We ran r2SCAN on magnesium selenide (MgSe) [No. 160] (remark: without LO-TO splitting) and found that its highest zone-center phonon is 324 cm⁻¹.

We ran PBEsol on trizinc dinitride (Zn3N2) [No. 164] (remark: without LO-TO splitting) and found that its highest zone-center phonon is 405 cm⁻¹.

When SrTiPt2In intermetallic [No. 119] (keeping the SrTiPt2Al lattice) is calculated with r2SCAN (remark: without LO-TO splitting), the highest zone-center phonon is 237 cm⁻¹.

When HfCoCuSi2 (hafnium cobalt copper silicide) [No. 119] (keeping the HfRhCuSi2 lattice) is calculated with MACE-MPA-0 (machine-learned potential) (remark: without LO-TO splitting), the highest zone-center phonon is 407 cm⁻¹.

We ran HSE06 on InGa2AsSb2 [No. 156] ((10-10) biaxial strain, ε∥ = -4.5%, ε⊥ = 0) (remark: without LO-TO splitting) and found that its highest zone-center phonon is 248 cm⁻¹.

When LaLuO3 [P-6m2] is calculated with r2SCAN (remark: without LO-TO splitting), the highest zone-center phonon is 633 cm⁻¹.

We ran SevenNet-l3i5 (machine-learned potential) on MgFePt2 intermetallic [No. 123] ((001) in-plane biaxial strain of +0.5%) (remark: doubtful: it relaxed to a cell whose proportions differ from the given one's by over 8%; without LO-TO splitting) and found that its highest zone-center phonon is 339 cm⁻¹.

We ran PBEsol on GaAl4N5 (gallium aluminum nitride) [No. 87] (remark: without LO-TO splitting) and found that its highest zone-center phonon is 685 cm⁻¹.

We ran r2SCAN on Cu2HgSiS4 [Pc] (remark: without LO-TO splitting) and found that its highest zone-center phonon is 512 cm⁻¹.

When Mg2NiCu3 intermetallic [No. 166] is calculated with PBEsol (remark: without LO-TO splitting), the highest zone-center phonon is 327 cm⁻¹.

When FeSb2 [Pnnm] is calculated with PBEsol (remark: without LO-TO splitting), the highest zone-center phonon is 291 cm⁻¹. Experiment gives it a highest zone-centre phonon of 277 cm⁻¹ (at 5 K, by infrared reflectance, on a single crystal).

When CdAl2GeN4 [No. 121] is calculated with N12 (remark: without LO-TO splitting), the highest zone-center phonon is 733 cm⁻¹.

When Ga2AlB3N2P4 [No. 8] ((001) in-plane biaxial strain of +0.75%) is calculated with r2SCAN (remark: without LO-TO splitting), the highest zone-center phonon is 904 cm⁻¹.

We ran SevenNet-l3i5 (machine-learned potential) on tetragonal perovskite potassium metaniobate (uniaxial strain ε = +1% along [001]) (remark: without LO-TO splitting) and found that its highest zone-center phonon is 648 cm⁻¹. Measurements on unstrained KNbO3 (orthorhombic perovskite, Amm2) find a highest zone-centre phonon of 600 cm⁻¹ (ceramic, 300 K, Raman).

We ran r2SCAN on RuIn3 intermetallic [No. 136] (remark: without LO-TO splitting) and found that its highest zone-center phonon is 246 cm⁻¹.

We ran HSE06 on K2CaH3F [No. 71] (remark: without LO-TO splitting) and found that its highest zone-center phonon is 1250 cm⁻¹.